Benchmark for Ru2TiSi (Fm-3m)

### Lattice constant a
| source | value | notes |
|---|---|---|
| expt. | 5.96 Å | L2_1, powder, XRD Rietveld refinement |
| rVV10 | 6.033 Å | calculated |
| DFT (PBEsol) | 5.937 Å | calculated |
| PBE+D3 | 5.935 Å | calculated |
| AM05 | 5.927 Å | calculated |
| PBE0 | 5.936 Å | calculated |
| SCAN | 5.941 Å | calculated |
| r2SCAN meta-GGA | 5.96 Å | calculated |
| DFT-LDA | 5.897 Å | calculated |
| DFT (PBE) | 5.996 Å | calculated |
| HSE06 hybrid DFT | 5.936 Å | calculated |
| vdW-DF2 | 6.119 Å | calculated |
| LAK | 6.014 Å | calculated |
| OFR2 | 5.945 Å | calculated |
| RPBE | 6.029 Å | calculated |

### Band gap
| source | value | notes |
|---|---|---|
| expt. | 0.24 eV | polycrystal |
| PBE+D3 | 0.00 eV | calculated |
| RPBE | 0.00 eV | calculated |
| HISS | 1.04 eV | calculated |
| SCAN | 0.17 eV | calculated |
| AM05 | 0.00 eV | calculated |
| HSE06+D3 | 0.62 eV | calculated |
| vdW-DF2 | 0.00 eV | calculated |
| DFT (PBE) | 0.00 eV | calculated |
| HSE06 hybrid DFT | 0.73 eV | calculated |
| revPBE+D3 | 0.00 eV | calculated |
| PBEsol+DMFT | 0.00 eV | calculated |
| DFT (PBEsol) | 0.00 eV | calculated |
| DFT-LDA | 0.00 eV | calculated |
| PBE0 | 1.34 eV | calculated |